First-principles data

## Co₂N (space group No. 60)
DFT (PBEsol) results
bulk modulus K: 297 GPa

## SnCaO₃ (space group No. 148)
MACE-MPA-0 (machine-learned potential) results
bulk modulus K: 122 GPa
measured: SnCaO3 (Pnma): bulk modulus 167.2 GPa (powder, ultrasonic interferometry)

## SeO₂ (space group No. 1)
MACE-MPA-0+D3(BJ) (machine-learned potential) results
bulk modulus K: 21 GPa

## Al₆InSb₇ (space group No. 146)
SevenNet-0+D3(BJ) (machine-learned potential) results
bulk modulus K: 53 GPa